{"compound": "Mn₂U", "space_group": "Fd3̄m, #227", "method": "r2SCAN meta-GGA", "second-highest principal plasma energy divided by the highest": 1, "integrated solar absorptance A_sol of an optically flat surface [%]": 36, "T_vis (daylight, 10 nm thick film) [%]": 16, "quasi-static Q_LSPR (−ε1/ε2) at 633 nm": 0.26, "reflectance R at λ = 633 nm [%]": 64, "polarization-dependent reflectance difference (633 nm) [points]": 0}
{"compound": "CsHgSmTe₃", "space_group": "Cmcm, #63", "method": "HSE06 with spin-orbit coupling where it matters, averaged at 300 K, over all directions", "remark": "without spin-orbit coupling", "avg. mh* at the HSE06 level [m₀]": 0.43}
{"compound": "ClMgNbTe₂", "space_group": "P3m1, #156", "method": "HSE06+D3", "magnetic moment [Bohr magnetons per atom]": 0.00}
{"compound": "Br₂Cl₂Ge", "space_group": "F4̄3m, #216", "system": "carriers: electrons", "method": "PBEsol, with the gap widened to HSE06's", "ion-clamped dielectric constant (Eg increased to the HSE06 value)": 2.7, "ε_static (Eg widened to the HSE06 value)": 3.2}
{"compound": "Ni3Be2Si2", "space_group": "R-3m", "method": "r2SCAN meta-GGA", "volume [Å³/atom]": 10.4}
{"compound": "PdBe2", "space_group": "Fd-3m", "system": "spin-orbit: if heavy", "method": "r2SCAN meta-GGA", "α²F-weighted log-average phonon energy from r2SCAN, including any correction for SOC [meV]": 23.8, "clean-limit λL (r2SCAN, SOC-corrected where applicable) [nm]": 35, "clean-limit coherence length (r2SCAN, with any SOC correction) [nm]": 120, "relative spread of the superconducting gap over the Fermi surface (r2SCAN, with any SOC correction) [%]": 32, "λep⟨(ħω)²⟩ in r²SCAN, including any correction for spin–orbit coupling [meV²]": 1050}
{"compound": "F₆SnTi", "space_group": "P1, #1", "method": "r2SCAN meta-GGA", "remark": "without LO-TO splitting", "ω_max(Γ) [1/cm]": 649}
{"compound": "BaPd₂Ra₇Te₂", "space_group": "P3̄m1, #164", "method": "linear response in r²SCAN", "λep (r2SCAN)": 0.11}
{"compound": "Ge₅Ir₅Ta₃V₂", "space_group": "I4̄m2, #119", "method": "Meep, on r²SCAN with the gap of HSE06", "ER of the wire-grid polarizer (WGP) at 365 nm [dB]": 56.0, "transmission of the wire grid at 365 nm [%]": 59}
{"compound": "CuTe₃ThTl", "space_group": "Cmcm, #63", "method": "HSE06 hybrid DFT", "calculated band gap [eV]": 1.59}
{"compound": "Er₂HfS₅", "space_group": "Pnma, #62", "method": "r²SCAN+rVV10", "heat of formation [eV per atom]": -2.19}
{"compound": "Y2HfGeTe6", "space_group": "C2/m", "method": "r²SCAN+rVV10", "remark": "without LO-TO splitting", "ω_max(Γ) [1/cm]": 186}
{"compound": "Al₅Au₃Y₂", "space_group": "Cmc2₁, #36", "method": "r2SCAN meta-GGA", "heat of formation [eV per atom]": -0.72}
{"compound": "Co₂Sn₃Te₃", "space_group": "R3̄, #148", "system": "temperature: 300", "method": "Boltzmann equation in r²SCAN", "directionally averaged lattice contribution to the thermal conductivity at 300 K (DFT, r2SCAN) [W/mK]": 5.06, "lowest principal lattice thermal conductivity at 300 K from the phonon Boltzmann equation with r2SCAN force constants [W/mK]": 4.93, "max-to-min anisotropy ratio of the phonon thermal conductivity at 300 K from r²SCAN BTE calculations": 1.08, "average frequency-normalised phonon linewidth at 300 K (Boltzmann transport, r2SCAN) [%]": 0.60, "Wigner coherence term as a fraction of the total lattice thermal conductivity at 300 K (r2SCAN, Boltzmann transport) [%]": 2.00, "measured": "CoSn1.5Te1.5 (alloy, skutterudite): thermal conductivity 2.8 W/(m K) (298 K, approximate, extrapolated to room temperature)"}
{"compound": "AlInSb₂", "space_group": "I4̄2d, #122", "method": "r²SCAN+rVV10", "ρ [g/cc]": 5.04, "ΔE vs. competing phases [meV atom⁻¹]": -2, "E_coh [eV per atom]": 3.22}
{"compound": "Pt₃Rb₂S₄", "space_group": "Fmmm, #69", "method": "r2SCAN meta-GGA", "volume [Å³/atom]": 25.4, "measured": "volume 25.59 Å³/atom (diffraction)"}
{"compound": "FeO", "space_group": "Ama2", "method": "r²SCAN+U", "maximum local moment m_max [μB]": 3.31, "net magnetization [T]": 0.00, "E(lowest non-FM order) − E(FM) [meV per magnetic atom]": -71, "measured": "FeO (Fm-3m): ordered moment 4.03 μB (for Fe, for the composition Fe₀.₉₉O, at 8 K, by neutron diffraction, on a powder)"}
{"compound": "CuISeTe", "space_group": "P2₁/c, #14", "method": "r²SCAN+rVV10", "bulk modulus B0 [GPa]": 20}
{"compound": "GaInTe₄Tl₂", "space_group": "I4̄2m, #121", "system": "temperature: 600, bands: hse06, carriers: electrons, doping: 19", "method": "phonons at Γ and the response to a field (r²SCAN+rVV10)", "DC dielectric constant specified in the AMSET settings": 29.8, "effective polar optical phonon energy [meV]": 9}
{"compound": "AgCu₂O₁₂Sr₂V₃", "space_group": "C2/c, #15", "method": "r²SCAN+U", "calculated min. direct gap [eV]": 1.17}
{"compound": "B₄O₁₂Si₃", "space_group": "Fdd2, #43", "method": "HSE06 hybrid DFT", "calculated band gap [eV]": 7.99}
{"compound": "NiAs-type MnSe", "space_group": "P6₃/mmc, #194", "method": "r²SCAN, quasi-harmonic to first order", "r2SCAN-calculated average linear thermal expansivity at T = 300 K [×10⁻⁶ K⁻¹]": 16.4, "mean linear CTE (300–1000 K, r2SCAN) [×10⁻⁶ K⁻¹]": 16.8, "mode-averaged Grüneisen parameter at 300 K calculated with the r²SCAN functional": 1.68, "(∂P/∂T)_V at 300 K (r2SCAN) [MPa/K]": 3.39}
{"compound": "Ba₄Sb₄Zr", "space_group": "P1̄, #2", "method": "r2SCAN meta-GGA", "bulk modulus B0 [GPa]": 27}
{"compound": "CaNb₂O₆", "space_group": "C2/m, #12", "method": "r2SCAN meta-GGA", "bulk modulus B0 [GPa]": 103}
{"compound": "Hf₇O₁₆Sr₂", "space_group": "R3̄, #148", "method": "r2SCAN meta-GGA", "bulk modulus B0 [GPa]": 197}
{"compound": "Cs₅NiO₄", "space_group": "P2₁/c, #14", "method": "r²SCAN+U", "heat of formation [eV per atom]": -1.20}
{"compound": "BrI₂Li₂Rb", "space_group": "Imm2, #44", "method": "r2SCAN meta-GGA", "ε∞ (r2SCAN)": 2.83}
{"compound": "CdCs₂Se₄Sn", "space_group": "C2/c, #15", "method": "r²SCAN+rVV10", "shear modulus μ [GPa]": 8, "elastic modulus [GPa]": 22}
{"compound": "Al₂MgNi", "space_group": "Cmcm, #63", "method": "r2SCAN meta-GGA", "bulk modulus B0 [GPa]": 94}
{"compound": "Mo₃Re₅", "space_group": "R32, #155", "method": "r2SCAN meta-GGA", "magnetic moment [Bohr magnetons per atom]": 0.00}
{"compound": "chalcopyrite CuGaTe₂", "system": "temperature: 600, bands: hse06, carriers: electrons, doping: 19", "method": "strained cells' stresses (r²SCAN)", "longitudinal elastic constant supplied to AMSET [GPa]": 92}
{"compound": "Ga₂HgSe₂", "space_group": "R3̄m, #166", "method": "r²SCAN+rVV10", "heat of formation [eV per atom]": -0.49}